DFT results

compound, space group, system, functional, remark, result, experiment
ZrRuSi4C6, "Pmm2, no. 25", -, DFT (r2SCAN), -, D(E) averaged from about 0.4 eV below to about 0.4 eV above E_F 0.227 states/eV per atom, -
Sc2FeZn4Ge2, I4/mmm, on the lattice of Sc2FeAl4Ge2, HISS, -, D(E) averaged from about 0.2 eV below to about 0.2 eV above E_F 0.328 states/eV per atom; spin polarization near E_F -21.69 %; maximum local spin moment 2.809 Bohr magnetons, -
CoIrPt4, Cmmm, -, AM05, -, total magnetic moment per atom 0.50 μ_B/atom, -
Sb4SSe5, "C2/m, no. 12", -, PET-OMAD-S (machine-learned potential), -, E_form -0.20 eV/atom, -
Ag3PSe4, "Pmn21, no. 31", -0.8% biaxial strain in the (100) plane, DFT (r2SCAN), -, lattice parameter a 8.017 Å; b lattice parameter 7.278 Å; c-axis length 6.619 Å; volumetric mass density 5.765 g/cm3; mean nearest-neighbour (NN) spacing 2.369 Å; shortest Ag nearest-neighbour distance 2.590 Å, -
Ta4ReTe10, "Cm, no. 8", +2% biaxial strain in the (001) plane, rVV10, -, D(E) averaged from about 0.4 eV below to about 0.4 eV above E_F 0.561 states/eV per atom; elastic strain energy 5.246 meV/atom; direction-averaged in-plane stress σ_ip (positive for tension) 1.498 GPa, -
Tl2LiCrH6, "P-3m1, no. 164", -, WC, -, frequency of the lowest Γ-point optical mode (negative values denote imaginary frequencies) 26.78 1/cm, -
Sn7S6Se, R-3, -, mBEEF, -, cell volume per atom 25.2 Å3/atom, -
C6H6N2O2Te, P-1, +2% biaxial strain in the (001) plane, DD-r2SCANH, -, theoretical band gap 4.28 eV, -
Ca2Ni4AgSb3, P-4m2, -, DFT (r2SCAN), -, D(E) averaged from about 0.2 eV below to about 0.2 eV above E_F 0.506 states/eV per atom, -
Hg2SiTe4, Aem2, -, PET-MAD-S 1.6 (machine-learned potential), -, incompressibility 28 GPa, -
MgSc2SiO6, "P-6m2, no. 187", -, DFT (PBEsol), -, E_form -3.03 eV/atom, -
SnZnTe2, "P3m1, no. 156", -, HSE06+D3(BJ), -, theoretical band gap 0.24 eV, -
Fr2TeCl6, "Fm-3m, no. 225", +2.4% biaxial strain in the (110) plane, MGGAC, doubtful, m_h* (harmonic average over directions) 3.252 mₑ, -
NbS, "Fm-3m, no. 225", -, DFT (PBEsol), -, cell volume per atom 15.5 Å3/atom, NbS (P-6m2): volume = 15.55 Å³/atom (diffraction)
epsilon carbide (Fe3C), -, -1.5% biaxial strain in the (0001) plane, SCAN, -, D(E) averaged from about 0.2 eV below to about 0.2 eV above E_F 0.537 states/eV per atom; spin polarization near E_F -28.81 %; maximum local spin moment 2.303 Bohr magnetons, -
SnZnS2, P-3m1, -, PET-OMat-S (machine-learned potential), -, frequency of the lowest Γ-point optical mode (negative values denote imaginary frequencies) -94.22 1/cm, -
K2TiN2, "P-3m1, no. 164", "+2.4% biaxial strain in the (0001) plane, other dimensions held", PET-OMat-S (machine-learned potential), -, elastic strain energy 10.95 meV/atom; direction-averaged in-plane stress σ_ip (positive for tension) 3.638 GPa, -
Y5Ti3N8, R-3m, "+1.6% uniaxial strain along [1-100], other dimensions held", PBEsol+DMFT, -, largest lasting magnetic moment of any d shell in the paramagnetic regime 0.085 Bohr magnetons; maximum equal-time d-shell moment 1.366 Bohr magnetons; quasiparticle mass enhancement 1.134, -
Ba2TiSnO6, "Fm-3m, no. 225", -2.25% biaxial strain in the (001) plane, WC, -, theoretical band gap 3.14 eV, -
AgTiTe2, "Cm, no. 8", -, MACE-MPA-0 (machine-learned potential), -, cell volume per atom 26.7 Å3/atom, -
Co2AlSi2, "P-3m1, no. 164", -2% biaxial strain in the (0001) plane, DFT (PBEsol), -, D(E) averaged from about 0.2 eV below to about 0.2 eV above E_F 0.270 states/eV per atom; elastic strain energy 11.88 meV/atom; direction-averaged in-plane stress σ_ip (positive for tension) -8.049 GPa, -
Y4AuZn, "P4/mmm, no. 123", -, DFT (PBEsol), -, E_form -0.38 eV/atom, -
Ti2Pb3, "Fdd2, no. 43", -, PET-OMat-S (machine-learned potential), -, VRH shear modulus G 20.77 GPa; E_Hill 56.20 GPa; Poisson's ratio (Hill) 0.353; polycrystalline longitudinal sound velocity 3.041 km/s; S-wave velocity of the polycrystalline material 1.450 km/s; Debye temperature derived from elastic moduli 168.1 K, -
CdGe2Br6, C2/m, -, r2SCAN+rVV10, -, cell volume per atom 29.1 Å3/atom, -
SmCsSe2, "R-3m, no. 166", -, PET-OMat-S (machine-learned potential), -, E_form -1.73 eV/atom, -
Co5NiCu, "I4mm, no. 107", -, DFT (r2SCAN), -, D(E) averaged from about 0.2 eV below to about 0.2 eV above E_F 0.736 states/eV per atom; spin polarization near E_F -65.94 %; maximum local spin moment 1.974 Bohr magnetons, -
EuHCl, "P4/nmm, no. 129", -0.5% uniaxial strain along [110], DFT (r2SCAN), -, total magnetic moment per atom 2.33 μ_B/atom, -
NaMnAsO4, "I-4, no. 82", spins up-up-down, DFT (PBEsol), -, total magnetic moment per atom 0.24 μ_B/atom, -
SrMgPt4Sn2, "R-3m, no. 166", +0.5% uniaxial strain along [0001], DFT (r2SCAN), -, D(E) averaged from about 0.2 eV below to about 0.2 eV above E_F 0.328 states/eV per atom; elastic strain energy 0.117 meV/atom; longitudinal stress in uniaxial tension (+) or compression (−) 0.405 GPa, -
KH2PO3Se, "Cm, no. 8", +1.2% shear strain between [100] and [010], DFT (r2SCAN), -, elastic strain energy 0.151 meV/atom; σ_shear 0.281 GPa, -
Lu3PtAu2, "P4/mmm, no. 123", -, hybrid DFT (HSE06), without LO-TO splitting, highest optical phonon frequency at Γ 133 1/cm, -